## BiSbSe2Te [R3m], sheet, 3 layers
PBEsol+D3(BJ) results
electron affinity: 4.90 eV

## ordered Hf₀.₅Zr₀.₅O₂ [P4̄2₁m, tetragonal], neutral Hf-on-Zr antisite, 24-atom cell, μ_i = μ_i(pure element)
LDA results
remark: doubtful: it includes the strain energy of another functional's geometry
formation energy: -0.31 eV

## Heusler Pd₂LiGe (110) [Fm3̄m, cubic], t_film = 6.4 Å
GGA-PBEsol results
work function: 4.08 eV

## hexagonal diamond (C), (101̄1) surface plane, slab thickness 16.4 Å, H-passivated
optB88-vdW results
remark: doubtful: it includes the strain energy of another functional's geometry
surface energy relative to the bulk and H2 molecules: -0.650 J/m²

## GaScSb₂ [R3̄m, rhombohedral]
revTPSS results
density of states within about 0.4 eV of the Fermi level: 0.614 states/eV per atom

## B3 ZnO, neutral Zn vacancy, 32 atoms per supercell
GGA-PBE results
remark: doubtful: the moment doesn't fit the electron count, so bands are partly filled on this k-mesh
calculated widest gap near the Fermi level: 0.945 eV
calculated gap between filled and empty levels: 0.000 eV
measured: undoped ZnO (zinc blende, F-43m): band gap 3.27 eV

## ZnPbNP [P3m1], (11-20) surface, 3.8 Å film
rVV10 results
electron affinity: 4.99 eV

## zircon-type ScPO4 [I41/amd]
GGA-PBE results
lattice constant a: 6.669 Å
lattice constant c: 5.830 Å
measured: a = 6.574, c = 5.791 Å (diffraction)

## SnGeSi₄O₁₂ [C2, monoclinic]
GGA-PBEsol results
density: 3.364 g/cm³
mean distance to the nearest neighbour: 1.651 Å
lattice constant a: 14.21 Å
lattice constant b: 4.894 Å
lattice constant c: 8.987 Å
β of the conventional cell: 128.5 °

## TiCo2NiSi5 [Imm2], neutral Ti vacancy, 36-atom cell, from the pure elements
r2SCAN+rVV10 results
remark: doubtful: it includes the strain energy of another functional's geometry
formation energy: 3.03 eV

## NbSiC₂ [P3m1, trigonal], As-on-C substitution (next to 4 Si), 1 in every 16 substituted
GGA-PBE results
lattice constant a: 3.266 Å
lattice constant c: 11.13 Å
mean distance from the doped site to its 4 nearest neighbours: 2.285 Å
change in volume per atom: 4.087 %

## ReHfS₂Se₂ [P6̄m2, hexagonal], As-on-Se substitution, (0001) biaxial strain ε_∥ = +2.4% (ordered-cell indexing), 1 of 8 sublattice sites
rev-vdW-DF2 results
lattice constant a: 3.525 Å
lattice constant c: 12.16 Å
mean distance from the doped site to its 3 nearest neighbours: 2.664 Å
change in volume per atom: -0.852 %

## GeSn₂N₄ [Pm, monoclinic]
RPBE results
remark: doubtful: it includes the strain energy of another functional's geometry
formation energy: 0.38 eV per atom

## LiBO₂ (010) [P2₁/c, monoclinic], t_film = 10.9 Å
LAK results
electron affinity: 0.90 eV

## Sn₃VS₈ [P3̄m1, trigonal], sheet, 1L nanosheet
LDA results
net magnetic moment: 0.08 μB per atom

## B20 NiSi (001), t_film = 8.9 Å
LDA results
work function: 4.97 eV
measured: NiSi (Pnma): work function 4.84 eV

## Mg2Ge2AsP3 [C2]
LAK results
remark: doubtful: it includes the strain energy of another functional's geometry
energy of mixing from MgGeP2 and MgGeAs2 in the I-42d structure: 4.047 meV/atom

## ordered Hf₀.₅Ti₀.₅Si [P2₁/m, monoclinic]
r²SCAN results
remark: doubtful: it includes the strain energy of another functional's geometry
formation energy: -0.81 eV per atom

## SnSrS₂ (010) [P2₁/c, monoclinic], t_film = 17.5 Å
rev-vdW-DF2 results
remark: doubtful: it includes the strain energy of another functional's geometry
surface energy: 0.39 J/m²

## Cd4HgSe5 [Imm2]
Stillinger-Weber (force field) results
elastic Debye temperature: 233.3 K

## Sn₃Ba [P6₃/mmc, hexagonal], neutral Sn vacancy, 24-atom simulation cell, Sn-rich chemical potentials
PET-OMat-S (machine-learned potential) results
formation energy: 0.40 eV

## CuBa₂O₃, (001) film, film thickness ~13 Å, plane indexed on the ordered lattice, Sr replacing the outermost Ba atoms
GGA-PBEsol results
net magnetic moment: 0.02 μB per atom

## B₄P₃N [P4̄3m, cubic]
GGA-PBEsol results
remark: doubtful: it includes the strain energy of another functional's geometry
formation energy: -0.33 eV per atom

## Sn₃Se₅S [R3, rhombohedral], sheet, 2 ML
r2SCAN+D3(BJ) results
remark: doubtful
ionization potential: 6.40 eV